Calculated properties

| crystal | symmetry | case | method | V/N [Å3/atom] | observed |
|---|---|---|---|---|---|
| Cs2BaEuCl6 | P21/c | - | PBE | 38.4 | - |
| Th$_{2}$Pd$_{2}$Sn | Cmmm, no. 65 | - | r2SCAN | 24.2 | - |
| L12 YAl$_{3}$ | - | - | r2SCAN | 19.1 | - |
| LaSiP$_{3}$ | P2$_{1}$/c, no. 14 | - | r2SCAN | 22.1 | - |
| AgB$_{5}$S$_{8}$ | Imm2, no. 44 | - | r2SCAN | 14.8 | - |
| Na$_{2}$LuBiS$_{4}$ | R-3m, no. 166 | - | r2SCAN+rVV10 | 22.3 | - |
| MnRhAs | P-62m | - | r2SCAN | 15.0 | volume 15.02 Å³/atom (diffraction) |
| Ti$_{3}$Co$_{4}$GeSi$_{2}$ | P3m1, no. 156 | - | r2SCAN | 13.1 | - |
| elpasolite Rb$_{2}$KScF$_{6}$ | Fm-3m, no. 225 | - | r2SCAN | 18.4 | volume 18.34 Å³/atom (300 K, diffraction) |
| V$_{2}$O$_{5}$ | C2/m, no. 12 | - | r2SCAN+U | 13.5 | V2O5 (Pmmn): volume 12.80 Å³/atom (292 K, diffraction) |
| SrLaCoO$_{4}$ | I4mm, no. 107 | - | r2SCAN | 12.9 | - |
| Cs4SnSeCl4 | P-1 | - | r2SCAN+rVV10 | 34.0 | - |
| LuMgPb | I4/mmm, no. 139 | - | r2SCAN | 25.2 | - |
| CsAlF$_{3}$ | Fm-3m, no. 225 | - | r2SCAN | 17.6 | - |
| FeBeSi | I4mm | - | r2SCAN | 9.5 | - |
| CaF$_{2}$ | P-62m, no. 189 | without spin polarization | r2SCAN | 12.1 | CaF2 (Fm-3m): volume 13.50 Å³/atom (100 K, diffraction) |
| Li9Fe5O14 | C2/m | - | r2SCAN+U | 8.7 | - |
| Sc2ThS4 | C2/m | - | r2SCAN | 22.4 | - |
| Cs$_{3}$Sb$_{2}$Te$_{3}$ | R3, no. 146 | - | r2SCAN+rVV10 | 48.6 | - |
| CdV$_{2}$(P$_{2}$O$_{7}$)$_{2}$ | P-1, no. 2 | - | r2SCAN+U | 11.9 | volume 11.79 Å³/atom (diffraction) |
| wurtzite LiI | - | - | HSE06 | 33.0 | LiI (Fm-3m): volume 27.00 Å³/atom (diffraction) |
| TlAuF$_{4}$ | P3$_{1}$, no. 144 | - | r2SCAN | 18.6 | - |
| VW$_{3}$C$_{4}$ | R3m, no. 160 | - | r2SCAN | 10.1 | - |
| AlSe | P6$_{3}$/mmc, no. 194 | - | r2SCAN+rVV10 | 25.0 | - |
| LiLuO$_{2}$ | R-3m, no. 166 | - | HSE06 | 11.6 | - |
| TiNiSi | F-43m | - | PBE | 14.5 | TiNiSi (Pnma): volume 13.19 Å³/atom (diffraction) |
| ilmenite-type LiTaO$_{3}$ | - | - | r2SCAN | 11.2 | LiTaO3 (R3c): volume 10.57 Å³/atom (293 K, diffraction) |
| Be$_{7}$P$_{2}$N$_{8}$ | F-43m, no. 216 | - | PBE | 7.4 | - |
| Na$_{4}$Au$_{2}$O | I4/mmm, no. 139 | - | r2SCAN | 21.4 | - |
| NiB | P2$_{1}$3, no. 198 | - | PBE | 8.2 | NiB (Cmcm): volume 8.02 Å³/atom (diffraction) |
| Fr7Ni2Cl11 | C2/m | - | r2SCAN+U | 37.1 | - |
| RbNa(NO$_{3}$)$_{2}$ | P-6m2, no. 187 | - | r2SCAN | 15.4 | - |